Simulation summary

tetragonal BaNd$_2$ZnS$_5$ (space group I4/mcm, No. 140) | HSE06 (remark: 4f levels left out) | theoretical direct gap E$_g$^dir: 2.07 eV
AgFe2OF5 (space group Imma) | r2SCAN+U | cell volume per atom: 15.2 Å^3/atom
orthorhombic EuP2N4 (space group Ama2) | PBE | formation energy: -0.79 eV/atom
CsMn2Au4Zn2 (space group C2/m) | r²SCAN | maximum local magnetic moment: 4.11 Bohr magnetons | saturation magnetization: 0.00 T | magnitude of the spin polarization at the Fermi level: 0.0 % | min(E$_{non}$-FM) − E$_{FM}$: -91 meV per magnetic atom
hexagonal LaPtAs (space group P6$_3$/mmc, No. 194), species: As | r2SCAN+rVV10 | reaction energy ΔE$_{rxn}$ for loss of As(s): 1.64 eV per As atom | first-step mass loss due to As release: 8.0 %
monoclinic CuNiS$_4$ (space group P2/m, No. 10) | PBE | density ρ: 4.36 g/cm^3 | E$_{coh}$: 3.60 eV/atom | DOS at the Fermi level: 0.53 per eV per atom
ZnTiN2 (space group P63mc) | HSE06 | formation energy: -0.91 eV/atom
monoclinic vanadium(III) bromide (space group C2/c, No. 15) | r2SCAN+U+rVV10 | cell volume per atom: 28.3 Å^3/atom
NaLaSe2 (space group R-3m) | DD-r2SCANH with spin-orbit coupling | theoretical E$_g$: 3.33 eV
orthorhombic LaEu$_2$Pd$_4$As$_4$ (space group Pmmm, No. 47) | PBEsol | PBEsol band gap excluding f states (at the Hubbard-I valence): 0.0 eV
orthorhombic SrMgTiO$_4$ (space group Pnma, No. 62) | r²SCAN | cell volume per atom: 12.2 Å^3/atom
cubic ScPdAs (space group F-43m, No. 216) | r²SCAN | cell volume per atom: 18.9 Å^3/atom
β-potassium carbonate | r²SCAN | density ρ: 2.47 g/cm^3 | E$_{coh}$: 4.89 eV/atom; vs experiment: K2CO3 (monoclinic, P21/c): density = 2.43 g/cm³ (given as specific gravity)
orthorhombic GdZn$_2$ (space group Imma, No. 74) | r²SCAN | formation energy: -0.40 eV/atom
triclinic Nb$_2$V$_2$O$_7$F$_5$ (space group P1, No. 1) | r2SCAN+rVV10 | cell volume per atom: 13.4 Å^3/atom
rhombohedral NaMg$_4$As$_3$ (space group R-3m, No. 166) | r²SCAN | cell volume per atom: 23.1 Å^3/atom
orthorhombic SmNiO$_2$(OH) (space group Pmc2$_1$, No. 26) | r2SCAN+U (remark: 4f moments left out) | magnetization M: 0.00 μ_B/atom
monoclinic K$_3$HS (space group P2$_1$/m, No. 11) | r2SCAN+rVV10 | cell volume per atom: 29.0 Å^3/atom
NaMn2CuAs2 (space group I41md) | HSE06 | cell volume per atom: 19.9 Å^3/atom
hexagonal CaMnGe (space group P-62m, No. 189) | r²SCAN (remark: the magnetic order is undecided) | maximum local magnetic moment: 4.20 Bohr magnetons | saturation magnetization: 0.00 T | magnitude of the spin polarization at the Fermi level: 0.0 % | min(E$_{non}$-FM) − E$_{FM}$: -152 meV per magnetic atom; vs experiment: CaMnGe (P4/nmm): ordered moment = 3.8 μB (powder, for Mn, neutron diffraction)
orthorhombic LaPd$_2$Be (space group Cmcm, No. 63) | r²SCAN | G: 24 GPa | E-modulus: 66 GPa
monoclinic KMo$_2$F$_7$ (space group C2, No. 5) | r²SCAN | magnetization M: 0.00 μ_B/atom
trigonal LiPdAlF$_6$ (space group P-31c, No. 163) | r²SCAN | magnetization M: 0.00 μ_B/atom
calcite-type indium borate | HSE06 | magnetization M: 0.00 μ_B/atom